Ti3Si in No. 86 by r2SCAN -> bulk modulus B 133 GPa
CsBaZn[B(OH)4]F4 in No. 82 by r2SCAN -> bulk modulus B 37 GPa
LaYScAlO6 in No. 2 by r2SCAN -> bulk modulus B 186 GPa
MnTiN2 in No. 123 by r2SCAN -> bulk modulus B 241 GPa
Y2IrTaO7 in Imma by r2SCAN -> bulk modulus B 200 GPa
InZr2SnTe2 in P-4m2 by r2SCAN -> bulk modulus B 88 GPa
Ti2Si in No. 140 by r2SCAN -> bulk modulus B 149 GPa
Hf9CdSn2 in No. 123 by PBEsol -> bulk modulus B 117 GPa
ZB GaAs by r2SCAN -> bulk modulus B 72 GPa [observed: bulk modulus = 75 GPa (cubic)]
Hf2Ti3ZnB8 in No. 166 by r2SCAN -> bulk modulus B 205 GPa
olivine-type Cd2GeO4 in No. 62 by r2SCAN -> bulk modulus B 116 GPa
CoNi in Pmma by r2SCAN -> bulk modulus B 224 GPa
Hf2ReAl in No. 123 by r2SCAN -> bulk modulus B 163 GPa
Nb6SnC2P3 in No. 187 by r2SCAN -> bulk modulus B 192 GPa
orthorhombic Mo2NiB2 by r2SCAN -> bulk modulus B 315 GPa
Ni3P in No. 82 by r2SCAN -> bulk modulus B 221 GPa [observed: bulk modulus = 195 GPa (295 K, synchrotron XRD in a diamond anvil cell with neon)]
Ga4Ti7O20 in No. 12 by r2SCAN -> bulk modulus B 197 GPa
HoMgPt in No. 189 by r2SCAN -> bulk modulus B 94 GPa
V2SiO4 in No. 65 by r2SCAN -> bulk modulus B 172 GPa
ordered ZnTe0.125Se0.875 in No. 216 by r2SCAN -> bulk modulus B 63 GPa
Hf6CoGeSb in P-6 by r2SCAN -> bulk modulus B 136 GPa
Cd28O5S23 in No. 115 by r²SCAN+rVV10 -> bulk modulus B 69 GPa
Zr3P in P42/n by r2SCAN -> bulk modulus B 129 GPa
Zn2InSbO6 in No. 146 by r2SCAN -> bulk modulus B 184 GPa
Ti5Ru6Bi2 in No. 139 by r2SCAN -> bulk modulus B 89 GPa
Ho4Pt9Al24 in No. 2 by r2SCAN -> bulk modulus B 136 GPa
ZrTa3Re4 in Im-3m by r2SCAN -> bulk modulus B 272 GPa
TaReOsAl in F-43m by r2SCAN -> bulk modulus B 276 GPa
LaBN2 in R-3c by r2SCAN -> bulk modulus B 144 GPa
ordered Ga0.875Al0.125Sb in No. 216 by r²SCAN+rVV10 -> bulk modulus B 56 GPa
Hf3CP in No. 63 by r2SCAN -> bulk modulus B 180 GPa
Nb3N2 in Pbcn by r²SCAN+rVV10 -> bulk modulus B 282 GPa